Computed values

Compound  Space group  System  Theory  Remark  Result  experimental value
HfTiS4  C2/c  sheet, 1 layer  r²SCAN+D3(BJ)  -  cleaving energy 0.37 J/m2  -
TiRuO4  -  (010) film, about 13 Å thick ({110} on the underlying tetragonal axes), with Se for the outermost O  DFT-PBEsol  -  density of electronic states g(E) within roughly 0.2 eV on either side of the Fermi level 0.608 states/eV per atom; DOS spin polarization near E$_{F}$ -6.03 %; largest local magnetic moment (spin contribution) 0.378 Bohr magnetons  -
Ge$_{3}$Si$_{2}$Sn  P3m1  -  PET-OMAD-S (machine-learned potential)  -  volume 23.5 Å³ per atom  -
CGe$_{2}$Si$_{4}$Sn  Pm  -  optB86b-vdW  doubtful: it includes the strain energy of another functional's geometry  formation energy per atom 0.26 eV per atom  -
ordered Hf$_{0.5}$Ti$_{0.5}$N(110) slab  P4/mmm  4.4-Å-thick slab  DFT-PBE  -  electron work function 2.48 eV  -
AsCuNa  P6$_{3}$/mmc  neutral vacancy on the sodium sublattice, 24-atom supercell, referenced to the pure elements  DFT-PBE  -  E$_{form}$ 2.07 eV  -
ordered Ga$_{0.4}$Al$_{0.6}$Sb  Cm  -  DFT-PBEsol  doubtful: it relaxed to a cell whose proportions differ from the given one's by over 8%  volume 28.9 Å³ per atom  -
rock-salt ZrN  Fm-3m  neutral H interstitial, 32-atom cell, Zr-rich  DFT-PBE  -  E$_{form}$ 1.41 eV  -
Fe$_{4}$Ni  I4/m  -  EAM (force field)  -  volume 11.7 Å³ per atom  -
CoFe$_{3}$(100) slab  Pmma  7.9-Å-thick slab  DFT-PBEsol  -  net magnetic moment μ 2.38 μB/atom  -
SRO  Imma  nitrogen atom occupying an oxygen lattice site (5-fold site), 1 out of 18  r²SCAN+D3(BJ)-ATM  -  density of electronic states g(E) within roughly 0.4 eV on either side of the Fermi level 0.293 states/eV per atom; DOS spin polarization near E$_{F}$ -74.58 %; net μ$_{spin}$ per cell 9 Bohr magnetons; largest local magnetic moment (spin contribution) 1.151 Bohr magnetons  -
Ba$_{2}$NbO$_{6}$Ti  P4/mmm  -  DFT-PBE  -  a 4.084 angstrom; length of lattice vector c 8.172 angstrom  -
β-InSe  P63/mmc  sheet, 2 layers  r²SCAN+rVV10  -  IP 5.95 eV  -
AsCuN$_{2}$(110) slab  I$\bar{4}$2d  8.0-Å-thick slab  DFT (LDA)  -  average nearest-neighbor distance ⟨d$_{NN}$⟩ 1.824 angstrom; geometric slab thickness excluding atomic radii 6.861 angstrom; shortest interatomic distance 1.785 angstrom  -
molybdenum sulfide selenide  C2/m  2D slab, 1-layer  PBE+D3(BJ)  -  calculated minimum direct band gap 1.649 eV  -
indium(110) slab  I4/mmm  14.6-Å-thick slab  DFT (LDA)  -  density of electronic states g(E) within roughly 0.2 eV on either side of the Fermi level 0.405 states/eV per atom  -
ordered Hf$_{0.75}$Zr$_{0.25}$N  Imm2  -  r²SCAN+rVV10  -  density of electronic states g(E) within roughly 0.4 eV on either side of the Fermi level 0.225 states/eV per atom  -
Ge3C  R3m  -  DFT-PBEsol  -  density of electronic states g(E) within roughly 0.4 eV on either side of the Fermi level 0.169 states/eV per atom  -
CaCr$_{4}$S$_{8}$Zn  F$\bar{4}$3m  -  DFT-PBE  -  directionally averaged hole effective mass (harmonic mean) 2.854 m_e; largest local magnetic moment (spin contribution) 2.932 Bohr magnetons; formation energy referenced to the Fd$\bar{3}$m phases of ZnCr$_{2}$S$_{4}$ and CaCr$_{2}$S$_{4}$ 17.74 meV atom⁻¹  -
W3Mo5N8  Cm  Mn substituting for W (site 1 of 3), 1 in 6  DFT (r2SCAN)  doubtful  density of electronic states g(E) within roughly 0.4 eV on either side of the Fermi level 0.384 states/eV per atom  -
NiRu$_{3}$  Pmmm  -  PET-OMat-S (machine-learned potential)  -  formation energy per atom 0.13 eV per atom  -
ordered Sn$_{0.5}$Si$_{0.25}$Ge$_{0.25}$O$_{2}$  Immm  -  DFT-PBEsol  -  volume 10.4 Å³ per atom  -
MoRu$_{7}$  Cmm2  neutral vacancy on the ruthenium sublattice (site 4 of 4), Mo-rich limit, 32-atom supercell  DFT-PBEsol  -  E$_{form}$ 3.51 eV  -
ordered Mg$_{0.25}$Zn$_{0.75}$O  P3m1  copper atom occupying a magnesium lattice site, 1 out of 4  r²SCAN+D4  -  calculated maximum gap around the Fermi energy 0.529 eV; calculated gap between the highest occupied and lowest unoccupied levels 0.417 eV  Mg0.25Zn0.75O (alloy, wurtzite, P63mc): band gap = 3.8 eV (film, 300 K, optical absorption)
ordered Ge$_{0.5}$SiSn$_{0.5}$C(11$\bar{2}$0) slab  P3m1  3.5-Å-thick slab  DFT-PBEsol  -  average nearest-neighbor distance ⟨d$_{NN}$⟩ 1.937 angstrom; geometric slab thickness excluding atomic radii 2.938 angstrom; shortest interatomic distance 1.772 angstrom  -
beta-AlPt  -  -  optB88-vdW  doubtful: it includes the strain energy of another functional's geometry  formation energy per atom -0.93 eV per atom  AlPt (P213): formation enthalpy = -47.95 kcal/mol, or -1.04 eV/atom (298 K)
As$_{3}$W$_{2}$  C2/m  neutral vacancy on the tungsten sublattice (8-fold site), As-rich limit, 30-atom supercell  DFT-PBEsol  -  E$_{form}$ 1.51 eV  -
CdPbTe$_{2}$  R$\bar{3}$m  -  PET-OMAD-S (machine-learned potential)  -  shear modulus (VRH average) 19.33 GPa; Hill-averaged Young's modulus 50.81 GPa; stiffness matrix element C11 70.12 GPa; stiffness matrix element C12 32.37 GPa; stiffness matrix element C13 35.11 GPa; stiffness matrix element C33 64.95 GPa  -
Ir$_{3}$Pt(0001) slab  P6$_{3}$/mmc  9.0-Å-thick slab  DFT-PBEsol  doubtful  density of electronic states g(E) within roughly 0.2 eV on either side of the Fermi level 1.642 states/eV per atom  -
GST124  R3m  neutral vacancy on the antimony sublattice (site 1 of 2), supercell of 28 atoms  r²SCAN+rVV10  -  mean outward NN displacement Δr around the defect -0.047 angstrom; maximum atomic displacement in the host lattice 0.264 angstrom  -
In$_{6}$SSe$_{3}$Te$_{2}$  Cm  2D slab, 2-layer-thick film  HSE06@PBE  -  calculated E$_{g}$ 1.56 eV  -
WC-type molybdenum monocarbide(11$\bar{2}$0) slab  -  8.7-Å-thick slab  DFT-PBEsol  -  electron work function 4.11 eV  MoC (phase not stated): work function = 3.8 eV